Calculated properties

crystal & symmetry & theory & result & measured \\
\hline
TiSnO4 & Cmmm & DFT-HSE06 & theoretical E$_{g}$^dir 3.43 eV; bandgap calculated with spin–orbit coupling (SOC) 3.43 eV & - \\
MoSr$_{3}$O$_{6}$ & R$\bar{3}$, #148 & DFT-HSE06 & theoretical E$_{g}$^dir 3.92 eV; bandgap calculated with spin–orbit coupling (SOC) 3.91 eV & - \\
In$_{4}$Se$_{3}$S$_{2}$ & P2$_{1}$/m, #11 & DFT-HSE06 & theoretical E$_{g}$^dir 1.25 eV & - \\
CuGaO2 & Pna21 & DFT-HSE06 & theoretical E$_{g}$^dir 1.74 eV; bandgap calculated with spin–orbit coupling (SOC) 1.53 eV & optical gap 1.47 eV (at an unstated temperature, by diffuse reflectance, on a powder), band gap 1.47 eV (powder, diffuse reflectance absorption edge) \\
Al4C2SeS & I-4 & DFT-HSE06 & theoretical E$_{g}$^dir 2.28 eV; mass per unit volume 3.20 g/cc; energy above the lowest-energy combination of other phases 8 meV atom⁻¹ & - \\
Pb2SeI2 & R-3m & DFT-HSE06 & theoretical E$_{g}$^dir 1.86 eV & - \\
AlCuTeS & I2$_{1}$2$_{1}$2$_{1}$, #24 & DFT-HSE06 & theoretical E$_{g}$^dir 1.77 eV & - \\
sodium ditellurite (Na$_{2}$Te$_{2}$O$_{5}$) & C2/c, #15 & DFT-HSE06 & theoretical E$_{g}$^dir 4.26 eV; mass per unit volume 4.49 g/cc; energy above the lowest-energy combination of other phases -1 meV atom⁻¹ & Na2Te2O5 (amorphous): density 4.2 g/cm³ \\